| compound | space group | system | experiment | functional | remark | result |
|---|---|---|---|---|---|---|
| Al2Cu | P4/mmm, tetragonal | - | Al2Cu (I4/mcm): volume = 14.96 Å³/atom (diffraction) | RPBE | - | mean atomic volume 16.8 A^3/atom |
| LaTiSc2O6 | I-42m, tetragonal | - | - | GGA-PBE | - | net magnetization 0.10 μB per atom |
| PtSeTe | P3m1, trigonal | pressure: 1.5 GPa | - | r2SCAN+rVV10 | - | mean atomic volume 22.0 A^3/atom |
| Rb4CoVO6 | Amm2, orthorhombic | - | - | r²SCAN | - | largest atomic spin magnetic moment 2.890 μB |
| Mg3Cu5 | C222, orthorhombic | under uniaxial strain of +2% in the [001] direction, other dimensions fixed | - | PET-MAD-S 1.6 (machine-learned potential) | - | energy relative to the unstrained structure 2.655 meV per atom; uniaxial normal stress (compression negative) 2.985 GPa |
| alpha-MoB | - | uniaxially strained by +3% along [100] | - | PET-MAD-S 1.6 (machine-learned potential) | - | energy relative to the unstrained structure 10.05 meV per atom; uniaxial normal stress (compression negative) 10.23 GPa |
| BaSrPbSnO6 | P3m1, trigonal | - | - | r²SCAN | - | harmonic mean of the directional hole effective masses 2.485 mₑ |
| wurtzite MgTe | P63mc, hexagonal | uniaxially strained by +2.4% along [0001] | - | GGA-PBE | - | mean lateral strain ε_lat -0.676 % |
| LiH | Fm-3m | -2% biaxial strain in the (001) plane | unstrained LiH (Fm-3m): volume = 8.45 Å³/atom (diffraction) | AM05 | - | mean atomic volume 7.8 A^3/atom |
| W3MoTe8 | P-6m2, hexagonal | +3% (0001) biaxial strain, out-of-plane dimension fixed | - | LDA | - | electron effective mass m* 0.73 mₑ |
| Cs2AuPBr6 | P4/mmm | on the lattice of Cs2AuPI6 | - | PBEsol+D3(BJ) | doubtful: the k-mesh, or the interpolation on it, may be too coarse | DOS within ~0.2 eV of E_F 0.189 states/eV per atom |
| TiMoIr3Co3 | Pm, monoclinic | - | - | r²SCAN | - | DOS within ~0.2 eV of E_F 0.637 states/eV per atom |
| TiCrN2 | P4/mmm | - | - | r2SCAN+rVV10 | - | net magnetization 0.63 μB per atom |
| TaNbO5 | Pm, monoclinic | - | - | GGA-PBEsol | - | calculated band gap 1.72 eV |
| WNbS3Te | P3m1, trigonal | +2.4% (0001) biaxial strain, out-of-plane dimension fixed | - | r²SCAN | - | DOS within ~0.2 eV of E_F 0.762 states/eV per atom |
| B2 NiAl | - | - | band gap = 0 eV (CsCl structure, metallic, no gap) | vdW-DF-cx | - | calculated band gap 0.00 eV |